Crystal  Space group  Case  measured  Method  Remark  Result
2H-SiC  P63mc  at 4 GPa  SiC (3C, F-43m) at ambient pressure: smallest direct gap = 5.8 eV (X5v-X1c critical point transition, assigned with band calculation, reflectivity)  GW (G₀W₀@PBE)  -  calculated minimum direct band gap 5.038 eV
Cu3Au-type Pd3Sn  -  lattice fixed to that of Pd3Pb  -  LDA  -  longitudinal sound velocity vl (polycrystalline) 4.481 km/s; shear sound speed (polycrystalline) 2.247 km/s; ΘD (elastic) 297.9 K
A15 IrNb3  -  -  -  GGA-PBE  -  DOS within ~0.2 eV of EF 0.660 states/eV per atom
CSi7  R3m  -  -  GGA-PBEsol  -  DOS within ~0.2 eV of EF 0.090 states/eV per atom
GaBAs2  R3m  -2.25% biaxial strain in the (0001) plane  -  GGA-PBEsol  -  cell volume per atom 17.4 Å³/atom
O3-lithium cobaltate  -  P = 15 GPa  -  LDA  doubtful  hole eff. mass (directional harmonic avg.) 3.134 m0
AgAuIn  F-43m  -  -  LDA  -  DOS within ~0.2 eV of EF 0.378 states/eV per atom; ⟨vF⟩ 11.57 10⁵ m/s
InSn  P4/mmm  -  InSn (phase not stated): band gap = 0 eV (a metal, no gap)  r2SCAN+rVV10  -  calculated bandgap 0.00 eV
ilmenite sodium metaantimonate  -  -  volume = 12.92 Å³/atom (diffraction)  GGA-PBEsol  -  cell volume per atom 13.2 Å³/atom
hcp rhenium  -  P = 6 GPa  -  GGA-PBEsol  -  lowest zone-centre optic mode frequency (negative when imaginary) 105.8 cm^-1
CsAu  Pm-3m  +2.4% biaxial strain in the (110) plane  unstrained CsAu (Pm-3m): volume = 38.71 Å³/atom (diffraction)  GGA-PBEsol  -  cell volume per atom 36.9 Å³/atom
InN4Ti3  Pm-3m  -  -  LDA  -  DOS within ~0.4 eV of EF 0.440 states/eV per atom; Voigt–Reuss–Hill shear modulus 160.3 GPa; Young's modulus (Voigt–Reuss–Hill average) 403.4 GPa; ΔE_mix vs. Fm-3m TiN and Fm-3m InN 261.2 meV/atom; Poisson's ratio (Hill) 0.259; longitudinal sound velocity vl (polycrystalline) 8.662 km/s
B2 CuPd  Pm-3m  -  resistivity = 5.48 μΩ cm (polycrystal, 295 K, resistometry)  r²SCAN  -  resistivity ρ at 300 K 3.7 μΩ cm
GeMgO2  R-3m  -  -  SevenNet-0 (machine-learned potential)  -  heat of formation -1.57 eV per atom
TaRuNiAl  P4mm  -  -  SevenNet-0 (machine-learned potential)  doubtful: it relaxed to a cell whose proportions differ from the given one's by over 8%  Voigt–Reuss–Hill shear modulus 45.64 GPa; Young's modulus (Voigt–Reuss–Hill average) 123.7 GPa; elastic tensor component C11 186.7 GPa; elastic tensor component C12 126.1 GPa; elastic tensor component C13 119.8 GPa; elastic tensor component C33 179.2 GPa
ordered CdS0.5Te0.5  P-4m2  +1.5% biaxial strain parallel to (001)  -  PBE+D3(BJ)  -  calculated bandgap 0.57 eV